lithium orthotantalate in P2/c, monoclinic was studied in DD-RSH-CAM, where its computed maximum gap around the Fermi energy equals 7.994 eV and its computed energy gap between occupied and unoccupied states equals 7.994 eV. When Li3TaO4 (alloy, Fm-3m) is measured, the band gap is 4.65 eV.
BeCdSeTe in P3m1, trigonal was studied in TPSSh, where its computed band-gap energy equals 2.11 eV.
A neutral K vacancy in K4Ta3NbO12 in Im-3m (40-atom cell, from the pure elements) was studied in vdW-DF-C09 (remark: doubtful: it includes the strain energy of another functional's geometry), where its formation energy equals 5.11 eV.
Within HLE17, the (010) surface of MnPdTe4 in C2/m (6.0 Å film) is found to have a DOS near EF (about ±0.2 eV) of 0.454 states/eV per atom, an electron spin polarization in an energy window around EF of 19.84 % and a largest on-site spin moment of 4.243 μ_B.
A neutral Rh-site vacancy (V_Rh) in RhPt2 in I4/mmm, tetragonal (27-atom cell) was studied in r2SCAN+D3(BJ), where its DOS near EF (about ±0.4 eV) equals 1.398 states/eV per atom.
Within r²SCAN, Ir-site Ru (Ru_Ir) in IrAl6Si2 in P31m, trigonal (1 in 6) is found to have a substitution energy of 0.80 eV.
Within r²SCAN, HfTiPt3 in Cmcm, orthorhombic is found to have a DOS near EF (about ±0.4 eV) of 0.541 states/eV per atom and an energy relative to the composition-weighted average of Hf2Pt3 and Ti2Pt3 in their I4/mmm forms of 7.678 meV atom⁻¹.
Within MACE-MPA-0 (machine-learned potential), Sc4CN in C2/m, monoclinic (remark: without LO-TO splitting) is found to have a highest-frequency Γ mode without LO–TO splitting of 504 cm^-1.
In-site P (P_In) in indium germanate in Fd-3m, cubic (1 in 8) was studied in PBEsol, where its substitution energy equals 1.95 eV.
Within OFR2, CaCu3S3 in R-3, rhombohedral is found to have a DOS near EF (about ±0.4 eV) of 0.658 states/eV per atom.
Within r2SCAN+SOC, the (010) Au4Al surface in Cmmm, orthorhombic (19.5 Å film) is found to have a DOS near EF (about ±0.2 eV) of 0.298 states/eV per atom.
the (100) Ti5Te surface in Cmmm, orthorhombic (8.1 Å film) was studied in WC, where its computed band-gap energy equals 0.00 eV.